Simulation summary

compound  space group  case  method  remark  result  lab value
Co$_{2}$Fe$_{3}$Ir$_{3}$  P4mm  -  r2SCAN+DMFT at 600 K with a fixed double counting  -  change in resistivity ρ on lowering the assumed scattering rate from Γ to Γ/10 14 %; DMFT power factor in the paramagnetic state at 600 K 0.0 μW/(cm K²); κ$_{e}$ (DMFT, 600 K) 23.7 W/m-K  -
monoclinic diarsenic triselenide  -  -  r2SCAN+rVV10  -  bulk modulus B$_{0}$ 21 GPa  As2Se3 (amorphous): bulk modulus 14 GPa
NiAs-type aluminum monophosphide  -  -  time-dependent r2SCAN  -  energy loss at the strongest EEL peak by time-dependent density functional theory 18.7 eV  -
strontium dioxide  I4/mmm  -  r2SCAN  -  atomic volume 14 Å3/atom  volume 13.76 Å³/atom (diffraction)
Ti5Ge2Si  I4/mcm  -  r2SCAN  -  heat of formation -0.8 eV atom⁻¹  -
Hf2TeO6  P-31m  -  HSE06  -  theoretical E$_{g}$^dir 3.25 eV  -
LiMoO$_{2}$  F$\bar{4}$3m  -  phonons at Γ and the response to a field (r2SCAN)  -  zero-frequency dielectric constant ε(0) given to AMSET 14.2; effective polar-mode energy E$_{po}$ 70 meV  -
Be$_{2}$SeTe  P$\bar{4}$m2  -  HSEsol  -  heat of formation -0.7 eV atom⁻¹  -
wurtzite BeO  P63mc  -  Boltzmann equation in the hybrid HSE06  -  HSE06 BTE fraction of phonon thermal conductivity arising from intermode tunneling at room temperature 0.00 %; max-to-min anisotropy ratio of the phonon thermal conductivity at room temperature from HSE06 BTE calculations 1.01; LTC in the most thermally resistive direction at room temperature from the phonon Boltzmann equation at the HSE06 level 386.10 W/m-K; HSE06-BTE average phonon linewidth normalized by frequency at room temperature 0.20 %; directionally averaged HSE06 κ$_{L}$ at room temperature 388.93 W/m-K  thermal conductivity 250 W/(m K) (wurtzite, ceramic)
Hf$_{7}$O$_{16}$Ti  P$\bar{4}$2m  -  r2SCAN  -  magnetic moment 0.0 μ_B/atom  -
YZnSn  P63/mmc  (10-12) surface  r2SCAN  -  specific surface energy 1.3 J m⁻²  -
Li2CuSn  F-43m  (331) surface  r2SCAN  -  specific surface energy 0.8 J m⁻²  -
Ni$_{2}$Sc$_{2}$SnTe(001) slab  P$\bar{4}$m2  spin polarisation off  r2SCAN+rVV10  may be polar  specific surface energy 1.6 J m⁻²  -
Bi$_{2}$In$_{3}$O$_{8}$  C2/m  -  r2SCAN  -  atomic volume 15 Å3/atom  -
AsGeLiMgMn$_{2}$  P4mm  -  r2SCAN+DMFT at 600 K with no U on the anions and a fixed double counting, paramagnetic, from the conductivity under 0.5 eV  -  DMFT plasma energy from the partial conductivity sum rule with a cutoff of 0.5 eV 2.46 eV  -
LiNb(BO3)2  R-3  -  r2SCANh  -  clamped-ion dielectric permittivity ε(∞) 3.66; lowest zone-center optical phonon frequency 153 cm^-1; highest zone-centre phonon wavenumber with the longitudinal-optical (LO) correction 1433 cm^-1  -